DFT results

NaKNiF4 (I4mm), +2.4% biaxial strain in the (001) plane, other dimensions held | PBEsol | average nearest-neighbor distance 2.122 Å | shortest Na–neighbor distance in the first coordination shell 2.442 Å | largest Na–ligand distance in the first coordination shell 2.872 Å
Zn2SSe (R-3m) | PBEsol | mean atomic volume 17.1 Å3/atom
3R-LiTiS2 (R-3m) | PET-OMat-S (machine-learned potential) | K_0 63 GPa
Mo2O3S3 (C2/m) | CHGNet 0.3.0 (machine-learned potential) (remark: doubtful: it relaxed to a cell whose proportions differ from the given one's by over 8%; without LO-TO splitting) | ω_max(Γ) 805 cm⁻¹
Cd2SeTe (R-3m) | PBE | formation energy from the elements -0.36 eV atom⁻¹
LaAl2Ge2 (P-3m1), +1.5% biaxial strain in the (0001) plane, other dimensions held | PBE+SOC | theoretical bandgap energy 0.00 eV [observed: unstrained LaAl2Ge2 (P-3m1): band gap = 0 eV (a metal, no gap)]
CoNi3O4 (P2/m), +0.75% uniaxial strain along [100] | rigid-ion Morse (force field) | mean atomic volume 9.3 Å3/atom
ZrVSe4 (Pc) | LDA | formation energy from the elements -0.88 eV atom⁻¹
SnZnSe2, freestanding sheet | PBEsol (remark: doubtful) | IP 5.29 eV
antiperovskite MgCNi3, +1.6% uniaxial strain along [001] | MACE-MPA-0 (machine-learned potential) | mean atomic volume 11.2 Å3/atom
calcite calcium carbonate (R-3c) | r²SCAN (remark: without LO-TO splitting) | ω_max(Γ) 1443 cm⁻¹ [observed: CaCO3 (calcite, R-3c): highest zone-centre phonon = 1440 cm⁻¹ (powder, film, micro-Raman)]
Co2NiCu (Pmm2), -2.4% biaxial strain in the (001) plane | PBEsol | largest Ni–ligand distance in the first coordination shell 2.489 Å | lattice strain Δd/d_0 of the (001) planes 2.259 %